Computed values

In the lab, undoped PbO2 (β, P42/mnm) shows an optical gap of 1.7 eV. HSE06 gives C incorporated on the O sublattice in alpha-PbO2 [Pbcn, No. 60] (1 in 16) a theoretical maximum bandgap in the neighbourhood of the Fermi energy of 1.007 eV and a theoretical highest occupied to lowest unoccupied eigenvalue gap of 1.007 eV.
r2SCAN predicts that the (11-20) face of SrAu2AgZn2 [P-3m1, No. 164] (6.7 Å film) (remark: doubtful) has a N(E) within ~0.2 eV of E_F of 0.254 states/eV per atom.
r2SCAN gives a neutral Sn vacancy (site 3 of 8) in Sn8Ge2S9Se [P1] (40-atom cell) a theoretical highest occupied to lowest unoccupied eigenvalue gap of 0.000 eV.
r2SCAN predicts that YZnGe [P63/mmc] has a N(E) within ~0.4 eV of E_F of 0.213 states/eV per atom.
r2SCAN gives Cu3AgPb2Te6 [P1, No. 1] a N(E) within ~0.4 eV of E_F of 0.498 states/eV per atom and a formation energy referenced to the Imm2 phases of Cu2PbTe3 and Ag2PbTe3 of 0.943 meV atom⁻¹.
HSE06+D3(BJ) gives Hg incorporated on the Au sublattice (next to 2 Br) in Au4FBr3 [Cmm2, No. 35] (1 in 16) a theoretical maximum bandgap in the neighbourhood of the Fermi energy of 1.232 eV and a theoretical highest occupied to lowest unoccupied eigenvalue gap of 0.000 eV.
r2SCAN gives IrCu7 [Pmmm, No. 47] a N(E) within ~0.4 eV of E_F of 0.450 states/eV per atom.
PBEsol gives a substitutional Fe atom in rhombohedral Sb (1 in 32) a N(E) within ~0.4 eV of E_F of 0.447 states/eV per atom.
PBEsol+DMFT gives BaSr2RhO5 [Immm, No. 71] a maximum long-time d-shell magnetic moment in the paramagnetic phase of 0.509 Bohr magnetons and a largest instantaneous d-shell magnetic moment of 1.387 Bohr magnetons.
HSE06 predicts that the (100) face of Zn2GaPN4 [I-4, No. 82] (8.9 Å film) has an IP of 6.87 eV.
HSE12 predicts that the (110) face of ordered MgIn0.75Ga0.25 [P4/mmm, No. 123] (9.1 Å film) has a work function φ of 3.97 eV.
Measurements on Fe (fcc, Fm-3m) find an ordered moment of 0.7 μB (for Fe, metastable fcc phase). r2SCAN gives Fe [P6/mmm, No. 191] a N(E) within ~0.4 eV of E_F of 0.867 states/eV per atom, a spin polarisation in the vicinity of the Fermi level of -55.56 % and a maximum site-projected spin moment of 2.707 Bohr magnetons.
r2SCAN gives a substitutional Cl atom in diamond (C) (1 in 54) (remark: doubtful: the moment doesn't fit the electron count, so bands are partly filled on this k-mesh) a total magnetic moment per cell of 2.333 Bohr magnetons and a maximum site-projected spin moment of 0.293 Bohr magnetons.
In experiments on Mn2O3 (Pbca), the ordered moment is 3.5 μB (for Mn, 2 K, neutron powder diffraction). r2SCAN+rVV10 predicts that alpha-Mn2O3 [Ia-3, No. 206] has a maximum site-projected spin moment of 3.562 Bohr magnetons.
r2SCAN gives the (100) face of HfPd2Si2 [I4/mmm, No. 139] (5.8 Å film) a γ_surf of 1.83 J/m².
Experimentally, ScI3 (R-3) has a formation enthalpy of -552 kJ/mol (FeCl3 type, 298 K). LDA predicts that ScI3 [R-3, No. 148] (remark: doubtful: it includes the strain energy of another functional's geometry) has a ΔE_f of -1.71 eV/atom.
HSE06 predicts that Ba3Zn2Pb4 [C2/m, No. 12] has a theoretical E_gap of 0.00 eV.
PBEsol+D3(BJ) predicts that Ba3AsPS8 [P3m1, No. 156] has a CBM effective mass of 0.29 m_e.
r2SCAN+SOC predicts that Zr8In2C3N3 [P-3m1] has a N(E) within ~0.4 eV of E_F of 0.253 states/eV per atom.
PBEsol+DMFT gives the (010) face of VAlO3 [P21/m, No. 11] (12.2 Å film) (remark: not the ground state) a maximum long-time d-shell magnetic moment in the paramagnetic phase of 1.973 Bohr magnetons and a largest instantaneous d-shell magnetic moment of 2.158 Bohr magnetons.
r2SCAN predicts that a neutral Co antisite on the Mn site (next to 8 Mn) in Mn4Co3 [R-3, No. 148] (28-atom cell) has an average outward movement of the atoms coordinating the defect site of -0.076 Å and a largest displacement magnitude among host-lattice atoms of 0.078 Å.
HISS gives an atomically thin sheet of TaMoS3Se [Cm, No. 8] (1 layer) a theoretical E_gap of 0.00 eV.
LDA gives Ag2N2C2SO [Pm] (remark: doubtful: it includes the strain energy of another functional's geometry) a formation energy referenced to the P21/m phases of AgNCO and AgNCS of 30.2 meV atom⁻¹.
HSE06 predicts that Ag substituting for Zn (site 5 of 5) in CdZn5S2Se4 [P1] (1 in 10) has a theoretical maximum bandgap in the neighbourhood of the Fermi energy of 2.099 eV and a theoretical highest occupied to lowest unoccupied eigenvalue gap of 0.000 eV.